Simulation summary

According to r2SCAN+rVV10, Bi3Mn2SbSeS7 [P21/m] has a volume of 23.0 Å³ per atom.
According to HSE06, As3CsO6 [P21] has a volume of 22.4 Å³ per atom.
At the r2SCAN level, AlF3 [P21/m] shows a volume of 12.9 Å³ per atom. In experiments on AlF3 (R-3c), the volume is 10.92 Å³/atom (diffraction).
According to r2SCAN, NaMo2O5 [C2/m] has a volume of 11.8 Å³ per atom.
At the r2SCAN level, Ba8GdO24TaTi5Zr [Cm] shows a volume of 13.9 Å³ per atom.
According to r2SCAN, N5O2Zr5 [C2/m] has a volume of 12.0 Å³ per atom.
At the r2SCAN level, beta-NaFeO2-type CdGeN2 shows a volume of 13.2 Å³ per atom.
At the optB86b-vdW level, CaTe2Tl2 [R-3m] shows a volume of 34.5 Å³ per atom.
According to HSE06, Al2Ni6O9 [P-31m] has a volume of 9.2 Å³ per atom.
According to HSEsol, O3RhSc [Ibca] has a volume of 11.0 Å³ per atom.
According to HSE06+D3, Ba3F48GeP8 [C2] has a volume of 14.8 Å³ per atom.
At the r2SCAN level, LiAg3Mg4Zn4Al4O16 [P1] shows a volume of 12.0 Å³ per atom.
At the r2SCAN level, Ag24Pd11Te [Cm] shows a volume of 16.7 Å³ per atom.
According to r2SCAN, Hf5Hg4N4 [P63/mmc] has a volume of 15.5 Å³ per atom.
According to r2SCAN, BaC2Ni [P4/nmm] has a volume of 21.0 Å³ per atom.
At the PBEsol level, B20 CoGe [P213] shows a volume of 11.9 Å³ per atom.
At the HSEsol level, YAgBr2Cl2 [Cmmm] shows a volume of 28.8 Å³ per atom.
At the r2SCAN level, CN2Ta2Ti [P63mc] shows a volume of 10.4 Å³ per atom.
According to r2SCAN, LaNiGa3 [I4mm] has a volume of 18.7 Å³ per atom.
According to r2SCAN+U, Ba2NiO6Pt [P21/m] (NSP calculation) has a volume of 14.4 Å³ per atom.
At the r2SCAN level, Ga11N12Zn [P31m] shows a volume of 11.5 Å³ per atom.
According to PBEsol, BaLa11 [P-3m1] has a volume of 35.0 Å³ per atom.
According to r2SCAN, Li3SrMnN3 [R-3] has a volume of 11.6 Å³ per atom. When Li3SrMnN3 (R-3) is measured, the volume is 11.82 Å³/atom (diffraction).
At the r2SCAN level, AgCuIr2Y4 [P4/mmm] shows a volume of 20.9 Å³ per atom.